Calculated properties

At the r2SCAN level, SrY2O4 (Fd-3m) shows a self-trapping energy of the hole polaron of 0.40 eV and a depth of the hole polaron level of 1.38 eV.
According to LDA, Os2IrB2 (I4/mmm) has a heat of formation of -0.04 eV/atom.
At the r2SCAN level, tetragonal La<sub>2</sub>ON (P4/mmm) shows a ρ of 7.18 g/cm^3, a ΔE vs. competing phases of -54 meV atom⁻¹, a cohesive energy E<sub>c</sub> of 6.22 eV/atom and a DOS at E<sub>F</sub> of 0.29 per eV per atom.
At the PET-MAD level, the (001) surface plane of orthorhombic OsMgSi (Pnma) shows an adsorption energy of intact N<sub>2</sub> from a machine-learned potential, with geometries optimized by the same potential of -0.69 eV.
According to r2SCAN, tetragonal NiFeNb<sub>2</sub>Si<sub>2</sub> (I-42d) has a ρ of 6.67 g/cm^3, a ΔE vs. competing phases of 135 meV atom⁻¹ and a cohesive energy E<sub>c</sub> of 5.78 eV/atom.
At the DFT code (r²SCAN) level, the 4H polytype of SiC containing 10^18.3 Al dopant atoms/cm³ after growth at 1350 °C in a 10^−1 bar hydrogen ambient with anion share 1 (remark: hydrogen from H2 or its compound with the anion, whichever gives it the lower chemical potential) shows a decimal logarithm of the hole number density per cubic centimetre of 17.67 and a solute supersaturation Δμ of -0.840 eV.
According to r2SCAN, hexagonal AlGaGd (P-6m2) (face: (0 0 1)) has a {0001} Wulff area fraction of 2 %.
According to our DFT code (PBEsol), Si: the Si(001) surface with 2 F and 2 O added, structure 093bf7 has a ΔE vs. initial structure of 0.20 eV.
At the r2SCAN level, PbTm2S4 (Pnma) shows a V/N of 23.8 Å³ per atom.
At the r2SCAN level, CaCeBi2O6 (Pm) shows a heat of formation of -2.34 eV/atom.
At the r²SCAN+rVV10 level, the (20-21) surface of BaMg2P2 (P-3m1) shows a surface energy of 0.80 J/m^2.
At the PBE level, cubic YLa<sub>3</sub> (Pm-3m) shows a heat of formation of 0.01 eV/atom.
According to our DFT code (LDA, rigid bands), the H/Si<sub>5</sub>/H slab under 1% compressive strain at an electron density of 1.5×10¹³ cm⁻² has a Stark contribution to the band-gap shift of -46 meV.
At the r2SCAN level, tetragonal PtMg<sub>2</sub> (I4/mcm) shows a V/N of 18.7 Å³ per atom.
At the r2SCAN level, rhombohedral Mo<sub>6</sub>InS<sub>8</sub> (R-3) shows an average surface energy of the equilibrium crystal shape of 0.44 J/m^2, a relative area of the most exposed facet family in the Wulff construction of 64 %, a flatness of the Wulff construction of 1.02, a particle elongation (Gibbs–Wulff construction) of 1, a particle sphericity from the Wulff construction of 0.90 and a formation energy E<sub>f</sub> of 5 nm NPs of -0.705 eV/atom.
At the r2SCAN level, cubic MnSrO<sub>3</sub> shows a V/N of 10.9 Å³ per atom. Experiment gives MnSrO3 (P63/mmc) a volume of 11.64 Å³/atom (diffraction).
According to HSE06, antifluorite K2Se (Fm-3m) has a calculated E<sub>gap</sub> of 3.06 eV.
According to VASP (HSE06, coarse mesh), strained GaIn<sub>3</sub>Sb<sub>4</sub> with ε = −0.7% has a common logarithm of the Auger coefficient for the direct eeh process of -26.35 cm⁶/s, a log10 of the direct Auger recombination coefficient for holes of -26.32 cm⁶/s and an intervalley separation from Γ to the lowest X or L valley of 0.243 eV.
At the r²SCAN+rVV10 level, trigonal PbBr<sub>2</sub> (P-3m1) shows a V/N of 35.2 Å³ per atom. Measurements on PbBr2 (Pnma) find a volume of 30.34 Å³/atom (diffraction).
According to r2SCAN, cubic Be<sub>4</sub>B<sub>6</sub>O<sub>12</sub>Te (I-43m) has a V/N of 8.4 Å³ per atom.
At the r2SCAN level, orthorhombic ScMg<sub>8</sub>LiO<sub>10</sub> (Cmmm) shows a V/N of 9.4 Å³ per atom.
According to r2SCAN, rhombohedral Hg<sub>3</sub>B<sub>2</sub>O<sub>6</sub> (R-3c) has a ρ of 7.77 g/cm^3, a ΔE vs. competing phases of -21 meV atom⁻¹ and a cohesive energy E<sub>c</sub> of 4.22 eV/atom.
According to HSE06, monoclinic Be<sub>2</sub>BO<sub>4</sub>H (P2<sub>1</sub>) has a calculated minimum vertical gap between the valence and conduction bands of 8.08 eV.
At the r²SCAN+rVV10 level, Sn2P2Se6 (Pc) shows a shallow-acceptor binding energy (hydrogenic effective-mass model) of 23.69 meV, an acceptor Bohr radius of 10.3 Å, a hydrogenic donor binding energy of 16.90 meV, a donor Bohr radius of 15.1 Å and a total (electronic + ionic) dielectric constant ε<sub>0</sub> for screening of a point charge of 27.8.